DFT results

Task: estimate the PET-OMAD-S (machine-learned potential) result for wurtzite GaP [P63mc] (+1.2% uniaxial strain along [11-20]).
Answer: volume 20.2 Å³/atom
Experiment gives unstrained GaP (F-43m) a volume of 20.24 Å³/atom (diffraction).